When HfGeSe<sub>3</sub> (Pnma) is calculated with HSE06, the calculated least direct gap is 1.33 eV. When the mercury cadmium telluride Hg<sub>2</sub>CdTe<sub>3</sub> (Imm2) is calculated with HSE06, the calculated least direct gap is 0.47 eV. Experimentally, Li3TaO4 (alloy, Fm-3m) has a smallest direct gap of 4.95 eV (diffuse reflectance) and a band gap of 4.65 eV. When Li3TaO4 (P2/c) is calculated with HSE06, the calculated least direct gap is 6.32 eV and the calculated band gap with spin-orbit coupling is 6.20 eV. We ran HSE06 on Cu<sub>2</sub>CdSiSe<sub>2</sub>S<sub>2</sub> (C2) and found that its calculated least direct gap is 1.87 eV. We ran HSE06 on the zinc beryllium oxide ZnBeO<sub>2</sub> (I-42d) and found that its calculated least direct gap is 4.62 eV. When lithium strontium germanate (I-42m) is calculated with HSE06, the calculated least direct gap is 6.11 eV and the calculated band gap with spin-orbit coupling is 6.04 eV. When calcium sulfite (R-3) is calculated with HSE06, the calculated least direct gap is 6.40 eV. We ran r²SCAN on YAM (P2<sub>1</sub>/c) and found that its calculated least direct gap is 5.09 eV. We ran HSE06 on the zinc indium aluminum oxide ZnInAlO<sub>4</sub> (Cmcm) and found that its calculated least direct gap is 3.53 eV, its calculated band gap with spin-orbit coupling is 3.35 eV, its density is 5.59 g/cm³ and its energy above competing phases is 94 meV/atom. When GaSiO<sub>3</sub> (I4<sub>1</sub>/a) is calculated with r2SCANh, the calculated least direct gap is 4.37 eV, the calculated band gap with spin-orbit coupling is 4.35 eV, the density is 3.08 g/cm³ and the energy above competing phases is 134 meV/atom. When antifluorite K2O (Fm-3m) is calculated with HSE06, the calculated least direct gap is 3.77 eV. We ran HSE06 on Cd4TeS3 (P-43m) and found that its calculated least direct gap is 1.64 eV. When Na<sub>2</sub>CaP<sub>4</sub>O<sub>12</sub> (P4/nbm) is calculated with PBE0, the calculated least direct gap is 8.28 eV, the density is 2.86 g/cm³ and the energy above competing phases is 0 meV/atom. Measurements on K2GeTe4 (monoclinic) find a density of 4.23 g/cm³ (directly measured). When K<sub>2</sub>GeTe<sub>4</sub> (P2<sub>1</sub>/c) is calculated with HSE06, the calculated least direct gap is 1.97 eV, the density is 3.97 g/cm³ and the energy above competing phases is -7 meV/atom. When Pb<sub>3</sub>O<sub>2</sub>Se (Cmcm) is calculated with HSE06, the calculated least direct gap is 1.57 eV. We ran HSE06 on AgHg<sub>2</sub>BSe<sub>4</sub> (I-4) and found that its calculated least direct gap is 0.66 eV.